DFT results

tetragonal ZnLa3N (space group P4/mmm)
functional: GGA-PBEsol
cell volume per atom: 23 Å³ per atom

Cs2Li3I5 (space group C2/m), at 8 GPa
functional: GGA-PBEsol
cell volume per atom: 28 Å³ per atom

orthorhombic Ga2Al2YSr (space group Imm2)
functional: r²SCAN
cell volume per atom: 21 Å³ per atom

orthorhombic PtRu (space group Pmma)
functional: GGA-PBEsol
cell volume per atom: 14 Å³ per atom

rhombohedral AlW3Nb2 (space group R-3m)
functional: vdW-DF3-opt2
cell volume per atom: 17 Å³ per atom

monoclinic Ga2Au2GeO6 (space group C2/m), at 9 GPa
functional: HSE06
cell volume per atom: 12 Å³ per atom

rhombohedral SnSrO3 (space group R-3)
functional: GGA-PBEsol
cell volume per atom: 15 Å³ per atom
observed: SnSrO3 (Pnma): volume = 13.07 Å³/atom (diffraction)

BeZnSTe (space group R3m), +1.6% uniaxial strain along [0001]
functional: mBEEF
cell volume per atom: 21 Å³ per atom

wolframite-type GaTaO4 (space group P2/c), -1.2% biaxial strain in the (001) plane
functional: HSE06
cell volume per atom: 10 Å³ per atom

cubic BiCaNa (space group F-43m)
functional: mBEEF
cell volume per atom: 35 Å³ per atom

monoclinic InTl2Au3O6 (space group C2/m)
functional: MACE-MPA-0 (machine-learned potential)
cell volume per atom: 17 Å³ per atom

tetragonal Au2CuV (space group I-4m2)
functional: HSE12s
remark: not the ground state; doubtful
cell volume per atom: 16 Å³ per atom

monoclinic ordered Si0.5Sn0.5 (space group Cm)
functional: LDA
cell volume per atom: 26 Å³ per atom

trigonal MoW3S5Se3 (space group P3m1), +1.6% uniaxial strain along [11-20]
functional: r²SCAN+D3(BJ)
cell volume per atom: 19 Å³ per atom

trigonal SnLiRbCl6 (space group P312), at 4 GPa
functional: r²SCAN
cell volume per atom: 25 Å³ per atom

tetragonal SnMnAg2S4 (space group I-42m)
functional: r²SCANh
cell volume per atom: 21 Å³ per atom

tetragonal Pd2PtTi (space group P4/mmm)
functional: r²SCAN+rVV10
cell volume per atom: 15 Å³ per atom

monoclinic Nb2Ba2O7 (space group C2/m), at 12 GPa
functional: HSE06
cell volume per atom: 14 Å³ per atom

w-BAs
functional: CHGNet 0.3.0 (machine-learned potential)
cell volume per atom: 14 Å³ per atom
observed: BAs (F-43m): volume = 13.63 Å³/atom (diffraction)

rhombohedral BiCd2SbO6 (space group R-3)
functional: LDA
cell volume per atom: 14 Å³ per atom

tetragonal ZrScN2 (space group P4/mmm), -1.5% uniaxial strain along [110]
functional: r²SCAN
cell volume per atom: 12 Å³ per atom

tetragonal Ca4CsAs3 (space group P4/mmm)
functional: GGA-PBEsol
cell volume per atom: 35 Å³ per atom

rhombohedral CdPb4STe4 (space group R-3m), at 4 GPa
functional: HSE06
cell volume per atom: 29 Å³ per atom

BeCd2S2Se (space group Imm2)
functional: PBEsol+D3(BJ)
cell volume per atom: 21 Å³ per atom